According to DFT (PBEsol), fcc Ir (Fm3̄m, no. 225) (under 12 GPa pressure) has a density of states within about 0.2 eV of the Fermi level of 0.868 states/eV per atom and a mean Fermi velocity of 8.280 10⁵ m/s.

At the DFT (PBE) level, AlN (F4̄3m, no. 216) (+1.5% equibiaxial strain in (111)) shows a volume of 11 Å³/atom. When unstrained AlN (P63mc) is measured, the volume is 10.43 Å³/atom (diffraction).

At the MACE-MPA-0 (machine-learned potential) level, Cr₆RuIrN₂ (P4/mmm, no. 123) (+2% equibiaxial strain in (001)) shows a volume of 11 Å³/atom.

According to DFT (PBEsol), Sr₂HfPbO₆ (C2/m, no. 12) has an energy of formation of -2.7 eV/atom.

According to DFT (PBE), rock-salt TaC (Fm-3m) has a bulk modulus of 325 GPa. In experiments on it, the bulk modulus is 330 GPa.

According to DFT (PBE), LaY₅O₉ (Cm, no. 8) (biaxially strained by +1.6% in the (001) plane, cell otherwise fixed) has a mean distance to the nearest neighbour of 2.289 Å, a shortest distance from La to its first shell of neighbours of 2.336 Å and a longest distance from La to its first shell of neighbours of 2.861 Å.

At the r2SCAN+D3(BJ) level, ScBN₂ (R3, no. 146) shows a mean electron mass of 0.46 m_e.

At the DFT (PBE) level, NaLaTi₂O₆ (P4/mmm, no. 123) shows an energy of formation of -3.0 eV/atom.